First-principles data

| compound | space group | case | observed | functional | average volume per atom [Å3/atom] |
|---|---|---|---|---|---|
| Ti7Te | Fm-3m | - | - | r²SCAN | 17.4 |
| CaMn5I12 | C2/m | - | - | r2SCAN+U+rVV10 | 35.0 |
| Ti3NiN | Cmcm | - | - | r²SCAN | 12.7 |
| In7V8WO32 | C2/m | - | - | r²SCAN | 13.5 |
| MgPt2 | I41/amd | - | - | r²SCAN | 15.4 |
| HfMn2Ga5 | I4/mmm | - | - | r²SCAN | 15.3 |
| Pb5MgTi2Nb2O15 | Cm | - | - | r²SCAN | 13.2 |
| Ta3SnC | Cmcm | - | - | r²SCAN | 16.1 |
| Mg15PbB144N16 | R3m | - | - | r²SCAN | 7.9 |
| GaAl3N4 | Pm | - | - | r²SCAN | 10.7 |
| MoGa2 | Fddd | - | - | r²SCAN | 15.1 |
| Ti18Si36N | Amm2 | no spin | - | r²SCAN | 14.1 |
| Ca8Y7Bi8InSe32 | C2/m | - | - | HSEsol | 27.8 |
| Zn2Ge2SbAs3 | C2 | - | - | r2SCAN+rVV10 | 23.6 |
| Y3Si5 | Fdd2 | - | - | r²SCAN | 20.2 |
| YRuO3 | Pnma | - | - | r2SCANh | 11.4 |
| TiVB2 | Amm2 | - | - | r²SCAN | 9.7 |
| CuAlSeS | I212121 | - | - | HSE06+D3 | 19.4 |
| Mn3GaVSe8 | R3m | - | - | r²SCAN | 22.3 |
| Pb3TiO6 | C2/m | - | - | r²SCAN | 13.5 |
| Zr2ZnAl3 | Cmmm | - | - | r²SCAN | 17.8 |
| NbP2 (niobium diphosphide) | C2/m | - | - | r²SCAN | 16.1 |
| CaZn2In | P63/mmc | - | - | r²SCAN | 21.5 |
| V3S4 | P63/m | no spin | V3S4 (P63/m): volume 16.99 Å³/atom (295 K, diffraction) | r2SCAN+rVV10 | 16.3 |
| Zr3Fe4Si4 | Immm | - | - | r²SCAN | 14.7 |
| Y4AgS2 | Cmcm | - | - | r²SCAN | 24.4 |
| TlZnScS3 | Cmcm | - | - | r2SCAN+rVV10 | 22.1 |
| Bi2Mg4O9 | P-3c1 | - | - | r2SCAN+rVV10 | 11.4 |
| LaRhGe | I41md | no spin | - | r²SCAN | 22.6 |
| Cu16Hg7BeGe8S32 | Cm | - | - | r2SCANh | 19.5 |
| In2Te3 (indium(III) telluride) | P-3m1 | - | In2Te3 (F-43m): volume 35.18 Å³/atom (diffraction) | r2SCAN+rVV10 | 31.5 |
| Ba2Ti3Nb4O18 | P21/c | - | - | r²SCAN | 12.7 |